Computed values

Formula  Symmetry  System  Functional  Result  expt.
Zr₈In  #139  -  DFT (LDA)  electronic DOS in a window of about ±0.2 eV centered on the Fermi energy 1.162 states/eV per atom  -
CuInBi  #186  -  vdW-DF3-opt2  electronic DOS in a window of about ±0.2 eV centered on the Fermi energy 0.478 states/eV per atom  -
MAX-phase V₂GaC  -  +3% biaxial strain in the (0001) plane, other dimensions held  hybrid DFT (HSE06)  electronic DOS in a window of about ±0.2 eV centered on the Fermi energy 0.444 states/eV per atom; E(ε) − E(0) 28.51 meV/atom; half-trace of the in-plane stress tensor (compression negative) 11.74 GPa  -
Sn₄Si₃C  #156  -  DFT-PBEsol  electronic DOS in a window of about ±0.2 eV centered on the Fermi energy 0.148 states/eV per atom; VRH shear modulus G 36.05 GPa; Young's modulus E in the Hill approximation 91.98 GPa; elastic stiffness constant C11 114.1 GPa; elastic stiffness constant C12 48.37 GPa; elastic stiffness constant C13 34.03 GPa  -
YCo₂Sn  #225  -  r2SCAN+rVV10  electronic DOS in a window of about ±0.2 eV centered on the Fermi energy 0.799 states/eV per atom; average Fermi velocity 2.689 10⁵ m/s; spin polarization around the Fermi energy -25.67 %; max. atomic spin moment ms 0.922 μB  -
AuZn₃  #221  -  r2SCAN+rVV10  electronic DOS in a window of about ±0.2 eV centered on the Fermi energy 0.227 states/eV per atom; average Fermi velocity 13.96 10⁵ m/s  -
CaTaIr  #129  -  rev-vdW-DF2  electronic DOS in a window of about ±0.2 eV centered on the Fermi energy 0.657 states/eV per atom  -
Ti₄LiCu  #65  -  DFT-PBEsol  electronic DOS in a window of about ±0.2 eV centered on the Fermi energy 0.728 states/eV per atom; VRH shear modulus G 41.54 GPa; Young's modulus E in the Hill approximation 109.4 GPa; VRH Poisson's ratio 0.316; aggregate compressional wave velocity VP 5.706 km/s; polycrystalline transverse sound velocity 2.957 km/s  -
millerite (NiS)  #160  -  DFT (LDA)  electronic DOS in a window of about ±0.2 eV centered on the Fermi energy 0.452 states/eV per atom  -
Pd₄Al₃  #71  -  r2SCAN+SOC  electronic DOS in a window of about ±0.2 eV centered on the Fermi energy 0.340 states/eV per atom  -
Pd₂CuIn  #139  -  DFT (LDA)  electronic DOS in a window of about ±0.2 eV centered on the Fermi energy 0.249 states/eV per atom; average Fermi velocity 10.12 10⁵ m/s  -
PtMn₃B₂  #42  -  r2SCAN+rVV10  electronic DOS in a window of about ±0.2 eV centered on the Fermi energy 0.577 states/eV per atom; spin polarization around the Fermi energy -27.75 %; max. atomic spin moment ms 3.175 μB  -
Ta₂Ir  #139  -  DFT (r2SCAN)  electronic DOS in a window of about ±0.2 eV centered on the Fermi energy 0.806 states/eV per atom; average Fermi velocity 5.401 10⁵ m/s; orientationally averaged unscreened plasma frequency 6.866 eV; basal-plane Drude plasma energy ħω_p 7.209 eV; c-axis Drude plasma frequency 6.123 eV; ρ0λ averaged over transport directions 6.883 10⁻¹⁶ Ω m²  -
MnGaAl  #131  -  DFT-PBEsol  electronic DOS in a window of about ±0.2 eV centered on the Fermi energy 0.482 states/eV per atom; spin polarization around the Fermi energy -1.02 %; VRH shear modulus G 76.16 GPa; Young's modulus E in the Hill approximation 186.8 GPa; elastic stiffness constant C11 251.0 GPa; elastic stiffness constant C12 2.95 GPa  -
MAX-phase Nb₂GaC  -  +2.4% biaxial strain in the (10-10) plane, other dimensions held  r2SCAN+D3(BJ)-ATM  electronic DOS in a window of about ±0.2 eV centered on the Fermi energy 0.438 states/eV per atom; E(ε) − E(0) 22.23 meV/atom; half-trace of the in-plane stress tensor (compression negative) 9.715 GPa  -
SrNiSi  P4/nmm  -0.5% biaxial strain in the (001) plane  DFT (r2SCAN)  electronic DOS in a window of about ±0.2 eV centered on the Fermi energy 0.563 states/eV per atom; E(ε) − E(0) 0.316 meV/atom; half-trace of the in-plane stress tensor (compression negative) -0.520 GPa  -
L10 CoPt  P4/mmm  +2.4% uniaxial strain along [110]  DFT (r2SCAN)  electronic DOS in a window of about ±0.2 eV centered on the Fermi energy 0.787 states/eV per atom; average Fermi velocity 4.681 10⁵ m/s; spin polarization around the Fermi energy -64.01 %; max. atomic spin moment ms 2.199 μB; E(ε) − E(0) 2.516 meV/atom; σ_uniaxial (tensile > 0) -0.495 GPa  CoPt (P4/mmm): ordered moment 1.7 μB (for Co, on a powder)
In₂Al₃N₂Sb₃  #160  -  DFT (LDA)  electronic DOS in a window of about ±0.2 eV centered on the Fermi energy 0.261 states/eV per atom  -
LaPdZnGe₂  #119  -  DFT-PBEsol  electronic DOS in a window of about ±0.2 eV centered on the Fermi energy 0.249 states/eV per atom  -
LaO₂  #225  -  DFT (r2SCAN)  electronic DOS in a window of about ±0.2 eV centered on the Fermi energy 1.902 states/eV per atom; average Fermi velocity 1.629 10⁵ m/s; ΔE relative to Immm 274.9 meV/atom  -
CoInSn₄  #123  -  hybrid DFT (HSE06)  electronic DOS in a window of about ±0.2 eV centered on the Fermi energy 0.579 states/eV per atom  -
La₂PdCu  #123  -  AM05  electronic DOS in a window of about ±0.2 eV centered on the Fermi energy 1.024 states/eV per atom; average Fermi velocity 3.914 10⁵ m/s  -
Ca2Zn2Al  Immm  -  hybrid DFT (HSE06)  electronic DOS in a window of about ±0.2 eV centered on the Fermi energy 0.403 states/eV per atom; VRH shear modulus G 33.04 GPa; Young's modulus E in the Hill approximation 79.02 GPa; VRH Poisson's ratio 0.196; aggregate compressional wave velocity VP 5.114 km/s; polycrystalline transverse sound velocity 3.145 km/s  -
MgNi  #123  -  DFT-PBEsol  electronic DOS in a window of about ±0.2 eV centered on the Fermi energy 0.381 states/eV per atom; average Fermi velocity 5.919 10⁵ m/s  -